Within DFT-PBE, ZrSnTe4 (P2/m, monoclinic) (remark: doubtful: it includes the strain energy of another functional's geometry) is found to have a formation energy from the elements of -0.44 eV per atom.

Within DFT-PBE, W3Zr2Si4 (C2/m, monoclinic) (remark: doubtful: it includes the strain energy of another functional's geometry) is found to have a formation energy from the elements of -0.04 eV per atom.

Within DFT (LDA), the point defect Fe_Mo (site 2 of 3) in ZrMo3Te8 (Pm, monoclinic) (1 of 6 replaced) (remark: doubtful: it includes the strain energy of another functional's geometry) is found to have a substitution energy E_sub of 1.16 eV.

Measurements on Au (Fm-3m) find a volume of 16.96 Å³/atom (diffraction). gold (Au) (Im-3m, cubic) was studied in SCAN, where its average volume per atom equals 17.1 Å³ per atom.

Sr2HfTiO6 (Fm-3m, cubic) was studied in DFT-PBE (remark: doubtful: it includes the strain energy of another functional's geometry), where its E_mix (ref. SrTiO3 and SrHfO3, both Pm-3m) equals 4.554 meV/atom.

Within MACE-MPA-0+D3(BJ) (machine-learned potential), As4S3Se3 (Cm) (remark: without LO-TO splitting) is found to have a top zone-centre optical mode of 330 cm-1.

Within RPBE+D3, a (110)-oriented surface of α-potassium borohydride (F-43m, cubic) (4.7 Å thick) is found to have an IP of 6.67 eV.

A (11-20)-oriented surface of Mg3STe2 (P3m1, trigonal) (6.5 Å thick) was studied in HSE06@PBE, where its electron affinity (EA) equals 2.97 eV.

A (010)-oriented surface of Ni2GeSi (Pmc2_1, orthorhombic) (5.7 Å thick) was studied in DFT-PBEsol (remark: doubtful: it includes the strain energy of another functional's geometry), where its specific surface energy equals 2.14 J m⁻².

Within MACE-MPA-0 (machine-learned potential), Hf2Zr3CN4 (R-3m, rhombohedral) is found to have a GH of 150.1 GPa, a VRH-averaged elastic modulus E of 377.7 GPa, an elastic stiffness coefficient c11 of 452.3 GPa, an elastic stiffness coefficient c12 of 154.5 GPa, an elastic stiffness coefficient c13 of 174.2 GPa and an elastic stiffness coefficient c33 of 432.8 GPa.

The point defect Al_Si in Pd2SiGe (Pmc2_1, orthorhombic) (1 of 8 replaced) was studied in DFT-PBE (remark: doubtful: it includes the strain energy of another functional's geometry), where its substitution energy E_sub equals -0.79 eV.

Within DFT-PBE, CdInAlO4 (R3m, rhombohedral) is found to have an elastic stiffness coefficient c13 of 118.0 GPa, an elastic stiffness coefficient c33 of 270.6 GPa, an elastic stiffness coefficient c44 of 25.36 GPa, a Poisson's ratio (Voigt–Reuss–Hill average) of 0.381, a speed of sound (longitudinal, polycrystalline) of 5.823 km s⁻¹ and a S-wave velocity of the polycrystalline material of 2.552 km s⁻¹.

Within WC, a (10-10)-oriented surface of hcp iridium (11.9 Å thick) (remark: doubtful: it includes the strain energy of another functional's geometry) is found to have a specific surface energy of 2.66 J m⁻².

zirconium silicon selenide (ZrSiSe) (P4/nmm, tetragonal) was studied in WC (remark: doubtful: it includes the strain energy of another functional's geometry), where its formation energy from the elements equals -1.18 eV per atom.

ZnCd2Sn3O6 (Cm) was studied in DFT (LDA) (remark: doubtful: it includes the strain energy of another functional's geometry), where its formation energy from the elements equals -1.45 eV per atom.

A (100)-oriented surface of orthorhombic magnesium silicon nitride (10.6 Å thick) was studied in DFT (LDA), where its electron affinity (EA) equals 2.94 eV.